{"compound": "GeSi3C3Sn", "space_group": "P3m1", "method": "GGA-PBE", "volume per atom [Å3/atom]": 14.3}
{"compound": "perovskite FeO3Sr", "method": "GGA-PBEsol", "volume per atom [Å3/atom]": 10.9}
{"compound": "ordered Mg0.25Zn0.75O", "space_group": "#166", "method": "rigid-ion Morse (force field)", "volume per atom [Å3/atom]": 9.2}
{"compound": "α-quartz SiO2", "space_group": "P3221", "method": "non-SCC DFTB (tight binding)", "volume per atom [Å3/atom]": 12.3, "observed": "volume 12.56 Å³/atom (diffraction)"}
{"compound": "GeO6Si2", "space_group": "#21", "method": "r²SCAN", "volume per atom [Å3/atom]": 14.5}
{"compound": "zincblende AsGa", "space_group": "#216", "method": "PET-MAD-S 1.6 (machine-learned potential)", "volume per atom [Å3/atom]": 22.8, "observed": "volume 22.59 Å³/atom (diffraction)"}
{"compound": "ordered LiTa0.5Nb0.5O3", "space_group": "#146", "method": "GGA-PBEsol", "volume per atom [Å3/atom]": 10.5}
{"compound": "HfS2Se2Sn", "space_group": "#10", "method": "r²SCAN+rVV10", "volume per atom [Å3/atom]": 24.4}
{"compound": "ordered Mg0.5Zn0.5Se0.25Te0.75", "space_group": "#6", "method": "PET-OMAD-S (machine-learned potential)", "volume per atom [Å3/atom]": 28.9}
{"compound": "diamond cubic Si", "space_group": "#227", "method": "optB88-vdW", "volume per atom [Å3/atom]": 21.0, "observed": "volume 20.02 Å³/atom (298 K, diffraction)"}
{"compound": "C5HfSi4", "space_group": "#82", "method": "SevenNet-0 (machine-learned potential)", "volume per atom [Å3/atom]": 11.4}
{"compound": "VS2", "space_group": "R-3m", "method": "DFT-LDA", "volume per atom [Å3/atom]": 16.0}
{"compound": "ordered InAs0.5Sb0.5", "space_group": "#156", "method": "PBE+D3", "volume per atom [Å3/atom]": 32.6}
{"compound": "wurtzite GaSb", "space_group": "#186", "method": "GGA-PBEsol", "volume per atom [Å3/atom]": 28.5}
{"compound": "InNb6Pb", "space_group": "#200", "method": "r²SCAN", "volume per atom [Å3/atom]": 18.9}
{"compound": "BaSr3Si8", "space_group": "R32", "method": "r²SCAN+rVV10", "volume per atom [Å3/atom]": 23.6}
{"compound": "CdHg4STe4", "space_group": "Cm", "method": "Stillinger-Weber (force field)", "volume per atom [Å3/atom]": 31.8}
{"compound": "SnS2", "space_group": "Fdd2", "method": "GGA-PBEsol", "volume per atom [Å3/atom]": 27.5}
{"compound": "Hg4Se3Te3Zn2", "space_group": "#6", "method": "GGA-PBEsol", "volume per atom [Å3/atom]": 29.4}
{"compound": "CuPdSn8", "space_group": "#21", "method": "r²SCAN", "volume per atom [Å3/atom]": 24.1}
{"compound": "Ag4Li3Mg", "space_group": "#229", "method": "PET-OMat-S (machine-learned potential)", "volume per atom [Å3/atom]": 16.9}
{"compound": "K3TaNb2O9", "space_group": "Amm2", "method": "GGA-PBEsol", "volume per atom [Å3/atom]": 12.8}
{"compound": "MnPd4Zn", "space_group": "#11", "method": "MACE-MPA-0 (machine-learned potential)", "remark": "not the ground state", "volume per atom [Å3/atom]": 15.1}
{"compound": "Sr4Se3S", "space_group": "Pm-3m", "method": "r²SCAN", "volume per atom [Å3/atom]": 30.1}